crystal & space group & theory & mean atomic volume [Å³/atom] & expt. \\
\hline
boron nitride & P$\bar{6}$m2 & rVV10 & 9.0 & BN (F-43m): volume 5.91 Å³/atom (diffraction) \\
CuNiZn$_{2}$ & P4/mmm & DFT (PBEsol) & 11.9 & - \\
Ga$_{2}$AlBP$_{4}$ & Pm & r2SCAN meta-GGA & 18.0 & - \\
Ti$_{4}$Ta$_{2}$NbMoC$_{8}$ & Pm & PET-OMAD-S (machine-learned potential) & 10.3 & - \\
gallium(III) antimonide & - & DFT (PBE) & 30.3 & - \\
β-indium(II) selenide & P6$_{3}$/mmc & PBE+D3(BJ) & 29.5 & - \\
Hf$_{2}$ZrTiN$_{4}$ & C2/m & r2SCAN meta-GGA & 11.3 & - \\
C54-titanium disilicide & - & PET-OMat-S (machine-learned potential) & 14.1 & volume 14.14 Å³/atom (diffraction) \\
Ca$_{4}$Mg$_{3}$PbGe$_{4}$ & P$\bar{4}$3m & r2SCAN meta-GGA & 26.8 & - \\
Sr$_{4}$TeS$_{3}$ & Pm$\bar{3}$m & DFT (PBEsol) & 29.2 & - \\
Li$_{2}$TaSbO$_{6}$ & R$\bar{3}$ & r2SCAN meta-GGA & 10.5 & - \\
AlV & P$\bar{6}$m2 & PET-OMAD-S (machine-learned potential) & 14.1 & - \\
Zn4Se3S & P-43m & rev-vdW-DF2 & 22.6 & - \\
thortveitite-type magnesium diarsenate & - & SevenNet-0 (machine-learned potential) & 12.3 & volume 11.77 Å³/atom (diffraction) \\
Pt8Si3Ge & P4/mmm & r2SCAN+D3(BJ)-ATM & 15.6 & - \\
ZrRuP & Pnma & SevenNet-0 (machine-learned potential) & 15.5 & - \\
GaAl$_{3}$B$_{2}$N$_{6}$ & Cm & DFT (PBE) & 10.0 & - \\
CaInSb & R3m & PET-OMAD-S (machine-learned potential) & 30.5 & - \\
Hf$_{2}$Zr$_{3}$N$_{5}$ & C2/m & DFT (PBEsol) & 11.6 & - \\
ZrSnSe$_{4}$ & P2/m & PBE+D3(BJ) & 25.2 & - \\
tungsten mononitride & P6$_{3}$/mmc & DFT (PBE) & 10.1 & WN (P-6m2): volume 10.23 Å³/atom (diffraction) \\
CoAgCu$_{2}$ & P3m1 & EAM (force field) & 13.3 & - \\
GaAlSb$_{2}$ & Cm & PET-MAD-S 1.6 (machine-learned potential) & 29.2 & - \\
W$_{4}$TaMo$_{3}$ & Pm & EAM (force field) & 16.8 & - \\